Computed values

## Na₄NI (space group P-6m2)
DFT (PBE) results
remark: without LO-TO splitting
highest zone-center phonon: 285 cm-1

## sulvanite-type copper tantalum selenide, uniaxial [111] strain of +0.8%
DFT (PBEsol) results
remark: without LO-TO splitting
highest zone-center phonon: 279 cm-1

## zinc blende Si₀.₅Ge₀.₅
DFT-LDA results
remark: without LO-TO splitting
highest zone-center phonon: 412 cm-1
experiment: Si0.5Ge0.5 (diamond-type random alloy, Fd-3m): highest zone-centre phonon 490 cm⁻¹ (film, 300 K, Raman scattering)

## L12 Pt₃Cr (space group Pm-3m)
SevenNet-0 (machine-learned potential) results
remark: without LO-TO splitting
highest zone-center phonon: 136 cm-1

## ordered Mg₀.₅Cd₀.₅F₂ (space group Cmmm), +3% (010) biaxial strain, out-of-plane dimension fixed
DFT-LDA results
remark: without LO-TO splitting
highest zone-center phonon: 472 cm-1

## HfZrTi2O8 (space group Cm)
DFT (PBEsol) results
remark: without LO-TO splitting
highest zone-center phonon: 849 cm-1

## ordered InP₀.₅Sb₀.₅ (space group R3m)
DFT (PBEsol) results
remark: without LO-TO splitting
highest zone-center phonon: 304 cm-1

## ordered Ca₀.₅Sr₀.₅O₂ (space group I422), uniaxial ε_[001] = +3%, ε_⊥ = 0
CHGNet 0.3.0 (machine-learned potential) results
remark: without LO-TO splitting
highest zone-center phonon: 812 cm-1

## AgLuS₂ (space group I4₁/amd), +1.6% (100) biaxial strain, out-of-plane dimension fixed
PET-OMat-S (machine-learned potential) results
remark: without LO-TO splitting
highest zone-center phonon: 286 cm-1

## NiFeSbCl (space group P3m1)
PET-OMat-S (machine-learned potential) results
remark: without LO-TO splitting
highest zone-center phonon: 204 cm-1

## MoSeTe (space group P-6m2), +0.75% uniaxial strain along [1-100]
PBE+D3(BJ) results
remark: without LO-TO splitting
highest zone-center phonon: 336 cm-1

## full-Heusler TaFe2Al (space group Fm-3m)
DFT (PBEsol) results
remark: without LO-TO splitting
highest zone-center phonon: 346 cm-1

## Pb2ZrSnO6 (space group P4mm)
SevenNet-l3i5 (machine-learned potential) results
remark: without LO-TO splitting
highest zone-center phonon: 670 cm-1

## Zn₃HgS₂Se₂ (space group P3m1)
Stillinger-Weber (force field) results
remark: without LO-TO splitting
highest zone-center phonon: 432 cm-1

## wurtzite zinc telluride (space group P6₃mc)
DFT (PBE) results
remark: without LO-TO splitting
highest zone-center phonon: 171 cm-1
experiment: ZnTe (F-43m): highest zone-centre phonon 176.8 cm⁻¹ (inelastic neutron scattering at room temperature)

## ZnCdSSe (space group R3m), ε_biax = +1% in the (0001) plane
Stillinger-Weber (force field) results
remark: without LO-TO splitting
highest zone-center phonon: 418 cm-1